Calculated properties

orthorhombic Co3Mo2Ni3 (No. 47), at the lattice parameters of Fe2Co3Ni3 | PBEsol | total density of states (TDOS) at EF: 1.152 states/eV per atom
orthorhombic FeSb2 (No. 58), -1.5% equibiaxial strain in (010) | PBE (remark: doubtful) | electronic density of states near the Fermi level (within about 0.2 eV): 0.409 states/eV per atom
ordered In0.5Ga0.5Te, 2D form | PBEsol (remark: doubtful) | electron affinity χ: 4.03 eV
monoclinic InO9P3 (No. 9), +0.8% equibiaxial strain in (001) | PBE0@PBE | calculated band gap: 7.00 eV [lab value: unstrained InO9P3 (phase not stated): band gap 5.6 eV]
monoclinic B8Ta3V3 (No. 8) | MACE-MPA-0 (machine-learned potential) | lowest zone-centre optic mode frequency (negative when imaginary): 143.7 1/cm
HfSi3C2Ge2 (P3m1) | PBE | electronic density of states near the Fermi level (within about 0.2 eV): 0.329 states/eV per atom
cubic MoNiO6Pb2 (No. 225) | PET-OMat-S (machine-learned potential) | lowest zone-centre optic mode frequency (negative when imaginary): -122.2 1/cm
orthorhombic ordered Zr0.125Ti0.875Si (No. 38), -2.4% equibiaxial strain in (100) | LDA (VWN) | calculated band gap: 0.00 eV
monoclinic ordered Hf0.25Ti0.75O2 (No. 8), +2% (100) biaxial strain, out-of-plane dimension fixed | GFN1-xTB (tight binding) (remark: doubtful) | directional harmonic mean hole mass ⟨1/mh*⟩⁻¹: 5.281 m0
rhombohedral Bi3Sb5 (No. 160), -1.5% equibiaxial strain in (0001) | MACE-MPA-0+D3(BJ) (machine-learned potential) | cell volume per atom: 31.6 Å3/atom
Na2SiMoO6 (R-3) | PBEsol | cell volume per atom: 9.9 Å3/atom
rhombohedral ordered CdI1.5Cl0.5 (No. 166), +1.6% (0001) biaxial strain, out-of-plane dimension fixed | vdW-DF-cx | strain energy: 3.259 meV/atom | average in-plane normal stress (+ tensile, − compressive): 0.940 GPa
rock-salt ScN (Fm-3m), -1.2% uniaxial strain along [110] | TPSS | electronic density of states near the Fermi level (within about 0.2 eV): 0.020 states/eV per atom
hexagonal AsBGaN (No. 187) | PBE+D3(BJ) | calculated lowest direct band-gap energy E_dir: 0.644 eV
S2W, 2D form | HSE06 | electron affinity χ: 3.61 eV
tetragonal GeMgMn (No. 129), ε_[001] = -2.25%, uniaxial | PBE | unit-cell parameter a: 3.904 Å | c-axis lattice parameter: 6.365 Å | density ρ: 5.199 g/cc | mean NN distance: 2.566 Å | shortest Mn–neighbor distance in the first coordination shell: 2.480 Å | longest Mn bond length in the first coordination shell: 2.865 Å [lab value: unstrained GeMgMn (P4/nmm): a = 3.97, c = 6.552 Å (diffraction)]
monoclinic F3P3Y4 (No. 10) | PBE | density ρ: 3.783 g/cc | mean NN distance: 2.355 Å | unit-cell parameter a: 5.875 Å | b: 4.304 Å | c-axis lattice parameter: 8.823 Å | conventional-cell β: 95.85 deg
cubic CaO3Ti (No. 221) | PBEsol | cell volume per atom: 11.3 Å3/atom [lab value: CaO3Ti (Pnma): volume 11.18 Å³/atom (diffraction)]
rhombohedral MoNaOS (No. 160) | r2SCAN+D3(BJ)-ATM | calculated band gap: 0.00 eV
zinc blende InP (No. 216) | WC | conduction-band effective mass: 0.03 m0 [lab value: electron mass 0.079 m_e (298 K, density-of-states)]
YGaSc2Al2N6 (C2), at 4 GPa | PBEsol | conduction-band effective mass: 0.39 m0
R8 Si (R-3) | modified Tersoff (force field) (remark: doubtful: it relaxed to a cell whose proportions differ from the given one's by over 8%) | bulk modulus B0: 103 GPa [lab value: bulk modulus 108 GPa (Si-XII (r8), pressure derivative fixed at 5, compression)]
monoclinic ordered SnGe0.5Si1.5N4 (No. 6), -3% equibiaxial strain in (010) | PBE (remark: doubtful) | directional harmonic mean hole mass ⟨1/mh*⟩⁻¹: 2.260 m0 | strain energy: 24.21 meV/atom
calcite-type BO3Sc (No. 167) | PBEsol | cell volume per atom: 9.9 Å3/atom [lab value: volume 9.93 Å³/atom (diffraction)]
trigonal HgMnSe2 (No. 156) | PBEsol | magnetic moment per atom: 1.25 μB/atom
Ni4GeSi3 (R3) | SevenNet-l3i5 (machine-learned potential) | cell volume per atom: 11.9 Å3/atom
rhombohedral SnTe2Zn (No. 166), at a pressure of 1 GPa | PBEsol | volumetric strain: -1.742 %
CaNb2O6 (P42/mnm), -1.2% biaxial strain in the (001) plane | PBEsol | calculated band gap: 2.09 eV
monoclinic ordered GaSbP0.5As1.5 (No. 8) | r2SCAN+D3(BJ) (remark: doubtful: it includes the strain energy of another functional's geometry) | ΔEf: -0.11 eV atom⁻¹
rhombohedral BKS2 (No. 160) | PBE | conduction-band effective mass: 0.20 m0
cubic Ba3OSi (No. 221) | PBE | unit-cell parameter a: 5.399 Å | density ρ: 4.812 g/cc | mean NN distance: 2.923 Å
orthorhombic CN2Ta3 (No. 38), uniaxial strain ∥ [010]: +2.25%, transverse dimensions constant | PBEsol | mean NN distance: 2.094 Å | shortest N–neighbor distance in the first coordination shell: 2.041 Å | longest N bond length in the first coordination shell: 2.205 Å